First-principles data

Crystal  Space group  Method  Superconducting temperature by anisotropic Eliashberg theory [K]  measured
AlB2-type CaB2  -  anisotropic Eliashberg theory in PBEsol  47.6  -
tetragonal Nb4TiO5  P4/mmm  anisotropic Eliashberg theory in PBEsol  0.8  -
Zr6N5  P4/mmm  anisotropic Eliashberg theory in PBEsol  12.5  -
rock salt ScS  Fm-3m  anisotropic Eliashberg theory in PBEsol  6.2  superconducting temperature 4.8 K (by specific heat, on a polycrystal)
orthorhombic Bi2Na  Cmmm  anisotropic Eliashberg theory in PBEsol  3.3  -
monoclinic NiTc9  P2_1/m  anisotropic Eliashberg theory in PBEsol  4.8  -
YTe3  Cmcm  anisotropic Eliashberg theory in PBEsol  0.2  -
B1 ScSe  -  anisotropic Eliashberg theory in PBEsol  7.9  -